[DFT-PBEsol] As2Ga4InSb3 (R3m, no. 160), uniaxially strained by -1.5% along [0001] (remark: without LO-TO splitting): top zone-centre optical mode = 254 cm⁻¹
[MACE-MPA-0 (machine-learned potential)] HgPb2S2Se (C2/c, no. 15) (remark: without LO-TO splitting): top zone-centre optical mode = 225 cm⁻¹
[SevenNet-l3i5 (machine-learned potential)] Ca2Ni2Zn (Immm, no. 71), (100)-plane biaxial strain: +1.6%, cell clamped out of plane (remark: without LO-TO splitting): top zone-centre optical mode = 208 cm⁻¹
[PET-OMAD-S (machine-learned potential)] PdCu4Sb (F-43m), +3.38% shear strain between [001] and [110] (remark: without LO-TO splitting): top zone-centre optical mode = 332 cm⁻¹
[DFT-r2SCAN] O4TeZn (P2/c, no. 13), at the lattice parameters of ZnWO4 (remark: without LO-TO splitting): top zone-centre optical mode = 785 cm⁻¹
[PET-MAD-S 1.6 (machine-learned potential)] PTa (I41md, no. 109), uniaxially strained by -2.4% along [001] (remark: without LO-TO splitting): top zone-centre optical mode = 397 cm⁻¹ [experiment: unstrained PTa (I41md): highest zone-centre phonon = 411 cm⁻¹ (single crystal, Raman at room temperature)]
[DFT-r2SCAN] CsRbLiRhBr6 (P3m1), +3% biaxial strain in the (11-20) plane, other dimensions held (remark: without LO-TO splitting): top zone-centre optical mode = 265 cm⁻¹
[MACE-MPA-0 (machine-learned potential)] Ag4EuSb2 (R-3m, no. 166) (remark: without LO-TO splitting): top zone-centre optical mode = 130 cm⁻¹
[DFT-PBEsol] LiGaF4 (Cmmm) (remark: without LO-TO splitting): top zone-centre optical mode = 550 cm⁻¹
[rVV10] HfS6TiZr (P312, no. 149), at the lattice parameters of HfZrTiSe6 (remark: without LO-TO splitting): top zone-centre optical mode = 301 cm⁻¹
[MACE-MPA-0 (machine-learned potential)] Al2LaSiZn (I4mm, no. 107) (remark: without LO-TO splitting): top zone-centre optical mode = 302 cm⁻¹
[MACE-MPA-0 (machine-learned potential)] BiCd2GaO6 (R3, no. 146), at the lattice parameters of Cd2AlBiO6 (remark: without LO-TO splitting): top zone-centre optical mode = 623 cm⁻¹
[DFT-HSE06] Nb2Ni (I4/mcm), +1.6% biaxial strain in the (100) plane (remark: without LO-TO splitting): top zone-centre optical mode = 315 cm⁻¹
[optB88-vdW] SeSnTe (P-3m1, no. 164) (remark: without LO-TO splitting): top zone-centre optical mode = 151 cm⁻¹
[CHGNet 0.3.0 (machine-learned potential)] AuBa2Cu (P63/mmc, no. 194), +1.5% axial strain along [1-100] at fixed cross-section (remark: without LO-TO splitting): top zone-centre optical mode = 103 cm⁻¹
[r2SCAN+D3(BJ)-ATM] MoSe4Sr (I41/a, no. 88) (remark: without LO-TO splitting): top zone-centre optical mode = 355 cm⁻¹
[DFT (LDA)] BBrClI (P21/m, no. 11), external pressure of 2 GPa (remark: without LO-TO splitting): top zone-centre optical mode = 887 cm⁻¹
[DFT-r2SCAN] Ag4Br5Na (I4/mmm, no. 139), +0.8% biaxial strain parallel to (001) (remark: without LO-TO splitting): top zone-centre optical mode = 165 cm⁻¹
[DFT-HSE06] AsNa2PRb4 (P-6m2, no. 187), at the lattice parameters of K4Na2AsP (remark: without LO-TO splitting): top zone-centre optical mode = 186 cm⁻¹
[DFT-PBEsol] Fe3Ge (Pm-3m) (remark: without LO-TO splitting): top zone-centre optical mode = 287 cm⁻¹
[DFT-HSE06] HfO10Ta2W (P4mm, no. 99) (remark: without LO-TO splitting): top zone-centre optical mode = 1048 cm⁻¹
[DFT-HSE06] wolframite-type InNbO4, external pressure of 4 GPa (remark: without LO-TO splitting): top zone-centre optical mode = 843 cm⁻¹ [experiment: InNbO4 (P2/c) at ambient pressure: highest zone-centre phonon = 817 cm⁻¹ (powder, Raman spectroscopy)]
[DFT (LDA)] 2H-BaNiO3 (P63/mmc), -3% uniaxial strain along [0001] (remark: without LO-TO splitting): top zone-centre optical mode = 704 cm⁻¹
[DFT (LDA)] AsBaHHg (P4/nmm, no. 129) (remark: without LO-TO splitting): top zone-centre optical mode = 829 cm⁻¹